## Al4InPSb4 (space group I-4, No. 82), pressure: 0.5 GPa
GW (G0W0 from HSE06) results
theoretical band-gap energy: 1.84 eV

## Rh-Cu-Al compound Rh4CuAl5 (space group P4/mmm, No. 123), +2.4% isotropic strain within the (001) plane
BLYP results
theoretical band-gap energy: 0.00 eV

## potassium rhenium bromide (KReBr6) (space group R-3, No. 148), -3% isotropic strain within the (0001) plane
LDA results
theoretical band-gap energy: 0.00 eV

## Sc-Co-Ag compound Sc3CoAg2 (space group Cmmm, No. 65), +1.2% isotropic strain within the (001) plane
LDA results
theoretical band-gap energy: 0.00 eV

## Mo4S6Se4Sn (space group P3m1, No. 156), pressure: 0.5 GPa
HSE06 results
theoretical band-gap energy: 0.00 eV

## Ag-Al-Ga compound Ag8Al3Ga3 (space group Pm, No. 6), Pm ordered phase, 29% dissimilar pairs
HSE06 results
theoretical band-gap energy: 0.00 eV

## orthorhombic iron disulfide
HSE06 results
theoretical band-gap energy: 2.32 eV

## mercury magnesium sulfide (HgMg2S3) (space group P3m1, No. 156), with the lattice vectors of PbMg2S3
r2SCAN results
theoretical band-gap energy: 1.07 eV

## alpha-As2Te3 (space group C2/m), +4.5% shear strain between [001] and [010]
M06-2X results
theoretical band-gap energy: 2.39 eV
measured: unstrained As2Te3 (C2/m): band gap 0.43 eV

## Br2ClTi (space group Amm2, No. 38), +1% isotropic strain within the (100) plane
HSE06+D3 results
theoretical band-gap energy: 1.71 eV

## Ge3S2Te4 (space group P3m1, No. 156), with the lattice vectors of Hf3S2Te4
HSE06+D3(BJ) results
theoretical band-gap energy: 0.00 eV

## C4H4N8O2 (space group P2_1/c, No. 14), pressure: 3 GPa
r²SCAN+D3(BJ) results
theoretical band-gap energy: 2.28 eV

## LiAgAlInS4 (space group I-4), +0.75% shear strain between [001] and [100]
HSE06 results
theoretical band-gap energy: 3.01 eV

## rock-salt GaAs (space group Fm-3m), on the lattice of GaP
HSE06 results
theoretical band-gap energy: 0.00 eV
measured: unstrained GaAs (zincblende, F-43m): band gap 1.42 eV (300 K, spectroscopic ellipsometry)

## C28H22O2S4 (space group P2_1/c, No. 14), pressure: 1 GPa
HSE06+D3(BJ) results
remark: doubtful: the cell isn't fully relaxed
theoretical band-gap energy: 1.71 eV

## Fe3Ir2PdNi6 (space group Pmm2)
HSE06 results
theoretical band-gap energy: 0.00 eV

## lanthanum zinc platinum oxide (La2ZnPtO6) (space group R-3, No. 148)
DD-RSH-CAM results
theoretical band-gap energy: 4.42 eV

## PbHgSSe (space group Cm)
PBEsol results
remark: doubtful: the gap is so narrow that the bands may be crossed or inverted
theoretical band-gap energy: 0.06 eV

## infinite-layer CaCuO2, [001]–[100] shear strain: +5.4%
HSE06 results
theoretical band-gap energy: 0.00 eV
measured: unstrained CaCuO2 (P4/mmm): band gap 1.5 eV

## magnesium tin lead telluride (MgSn2PbTe4) (space group P2/m, No. 10), with the lattice vectors of MgSn2CdTe4
HSE06 results
remark: doubtful: so small a gap may close between the k-points
theoretical band-gap energy: 0.03 eV

## cesium potassium molybdenum bromide (CsKMoBr6) (space group F-43m, No. 216)
HISS results
theoretical band-gap energy: 0.00 eV

## hafnium niobium cobalt silicide (HfNbCoSi2) (space group C2/m, No. 12), -1.5% isotropic strain within the (010) plane
HSE06 results
theoretical band-gap energy: 0.00 eV

## Ca2NiN2 (space group C2/m), +0.5% uniaxial strain along [010]
LDA results
theoretical band-gap energy: 0.00 eV

## YSeCl (space group Pmmn)
vdW-DF results
theoretical band-gap energy: 2.43 eV

## Ni5CdP (space group P4/mmm), on the lattice of Ni5InP
r2SCAN results
theoretical band-gap energy: 0.00 eV

## MgPbSSe (space group R-3m, No. 166)
HSE06 results
theoretical band-gap energy: 0.98 eV

## Mg5Se4Te (space group Immm, No. 71), -1% isotropic strain within the (100) plane
GW (G0W0 from r²SCAN) results
theoretical band-gap energy: 2.17 eV

## C8H5NiS5 (space group P2_1, No. 4), pressure: 6 GPa
PBEsol+SOC results
theoretical band-gap energy: 0.00 eV

## europium copper silicide (EuCu2Si2) (space group I4/mmm, No. 139), pressure: 16 GPa
PBEsol+SOC results
theoretical band-gap energy: 0.00 eV

## Mg-Pt-Pd-Zn compound Mg4Pt2PdZn (space group R-3m, No. 166)
r²SCAN+rVV10+SOC results
theoretical band-gap energy: 0.00 eV

## Pd12CuSn3 (space group P4/mmm)
optPBE-vdW results
theoretical band-gap energy: 0.00 eV

## AgZn5 (space group Cmmm)
SCAN+rVV10 results
theoretical band-gap energy: 0.00 eV